MACE-MPA-0 (machine-learned potential) gives O₆PbRu₂Sr (I4̄2m, No. 121) (biaxially strained by +0.5% in the (110) plane) a volume of 12.8 Å³ per atom.
As measured, unstrained KNO3 (R3m) has a volume of 15.92 Å³/atom (diffraction). PET-OMAD-S+D3(BJ) (machine-learned potential) gives KNO3 (R3m) (+2% uniaxial strain along [1-100]) a volume of 14.5 Å³ per atom.
RPBE predicts that Co₂Si₂Zr (I4/mmm, No. 139) has a volume of 13.7 Å³ per atom.
DFT (PBEsol) gives AsBaPSn₂ (P4mm, No. 99) (pressurized to 3 GPa) a volume of 30.7 Å³ per atom.
MACE-MPA-0+D3(BJ) (machine-learned potential) predicts that GeTi2O6 (C2) has a bulk modulus of 14 GPa.
In the lab, unstrained Al2O3 (R-3c) shows a band gap of 9.0 eV. DFT (PBE) gives kappa-Al₂O₃ ((010) in-plane biaxial strain of +2.4%, no out-of-plane cell relaxation) a computed band gap of 4.37 eV.
MS2 predicts that Mo₃S₅TaTe₃ (Pm, No. 6) (+2.4% [100] uniaxial strain, lateral dimensions fixed) has a computed band gap of 0.00 eV.
SCAN predicts that Cd₂S₃Zn (I4̄m2, No. 119) (+3% [100] uniaxial strain, lateral dimensions fixed) has a computed smallest direct gap of 1.527 eV.
DFT (PBEsol) gives AlRu₂W (Fm3̄m, No. 225) a bulk modulus of 280 GPa.
DFT (PBE) gives FeIrMn₂ (Fm3̄m, No. 225) (+0.5% uniaxial deformation along [001]) a density of 11.66 g/cm³, a mean distance to the nearest neighbour of 2.548 Å, a shortest distance from Mn to its first shell of neighbours of 2.548 Å, a longest distance from Mn to its first shell of neighbours of 2.548 Å and a mean transverse strain of -0.213 %.
BLYP gives CuIn₄O₈Zn (F4̄3m, No. 216) a magnetic moment of 0.07 μB per atom.
DFT (PBE) gives Ag₃Au (P6₃/mmc, No. 194) (remark: doubtful: it includes the strain energy of another functional's geometry) an energy relative to the R-3m structure of -13.60 meV/atom.